Crystal	Space group	measured	Theory	Incompressibility [GPa]
orthorhombic Ta<sub>3</sub>WMo<sub>8</sub>	Immm, no. 71	-	EAM (force field)	253
CoGe	R-3m	-	DFT-PBEsol	174
FePt2Pd2Ni3	P2/m	-	DFT-PBEsol	227
Ge4Hf4NbV	P4/m, No. 83	-	DFT-PBEsol	159
monoclinic FeCoPt<sub>2</sub>Ni<sub>3</sub>	P2/m, no. 10	-	MACE-MPA-0 (machine-learned potential)	206
Sc2TaNbPd12	I4/mmm	-	SevenNet-0 (machine-learned potential)	160
MgV2O2F8	C2/m	-	rVV10	24
monoclinic Hf<sub>6</sub>C<sub>3</sub>O<sub>2</sub>	C2/m, no. 12	-	DFT-r2SCAN	209
InPd2SnBi	C2/m	-	DFT-PBEsol	90
orthorhombic Fe<sub>5</sub>Co<sub>6</sub>Al	Immm, no. 71	-	DFT-PBEsol	210
TiAg2	P6/mmm	-	DFT-PBEsol	131
orthorhombic Zr<sub>2</sub>Fe<sub>8</sub>SiGe<sub>3</sub>	Amm2, no. 38	-	MACE-MPA-0 (machine-learned potential)	161
tetragonal IrCu<sub>3</sub>	P4/nmm, no. 129	-	PET-OMat-S (machine-learned potential)	172
rhombohedral Y<sub>2</sub>PdSe	R-3m, no. 166	-	SevenNet-l3i5 (machine-learned potential)	57
Sc4Sb3S	Cmmm	-	DFT-r2SCAN	75
monoclinic Cd<sub>2</sub>HgZnS<sub>4</sub>	Pm, no. 6	-	PET-OMat-S (machine-learned potential)	55
monoclinic KLaZr<sub>2</sub>O<sub>6</sub>	C2/m, no. 12	-	MACE-MPA-0+D3(BJ) (machine-learned potential)	75
Y2LuScO6	P21/c	-	DFT-PBEsol	168
monoclinic Fr<sub>3</sub>CuAg<sub>2</sub>Sb<sub>2</sub>	C2/m, no. 12	-	DFT-HSE06	15
hexagonal Y<sub>3</sub>PtIn<sub>5</sub>	P-62m, no. 189	-	PET-OMat-S (machine-learned potential)	68
orthorhombic YLuS<sub>3</sub>	Cmcm, no. 63	-	PET-MAD-S 1.6 (machine-learned potential)	85
Li	Im-3m	bulk modulus 11.6 GPa (isothermal)	DFT-PBEsol	14
HfTi5N5	C2/m	-	GFN1-xTB (tight binding)	213
triclinic GeCr<sub>2</sub>VSe<sub>2</sub>S<sub>4</sub>	P1, no. 1	-	MACE-MPA-0 (machine-learned potential)	64
monoclinic Sr<sub>5</sub>N<sub>2</sub>SeS	Cm, no. 8	-	DFT-PBEsol	50
TiTa5Ni2	P-4m2	-	PET-OMat-S (machine-learned potential)	179
tetragonal Yb<sub>2</sub>H<sub>2</sub>BrCl	P4mm, no. 99	-	DFT-PBEsol	36
tetragonal Y<sub>5</sub>RuCu<sub>4</sub>	P4/mmm, no. 123	-	PET-OMAD-S (machine-learned potential)	78
YSc3O6	Pmn21	-	DFT-PBEsol	149
CuGaSTe	Cc	-	DFT-PBEsol	70
monoclinic Cd<sub>3</sub>ZnS<sub>3</sub>Te	Pm, no. 6	-	DFT-PBEsol	59
cubic HfIr<sub>3</sub>	Pm-3m, no. 221	bulk modulus 279 GPa (powder, high-pressure X-ray diffraction)	SevenNet-0 (machine-learned potential)	277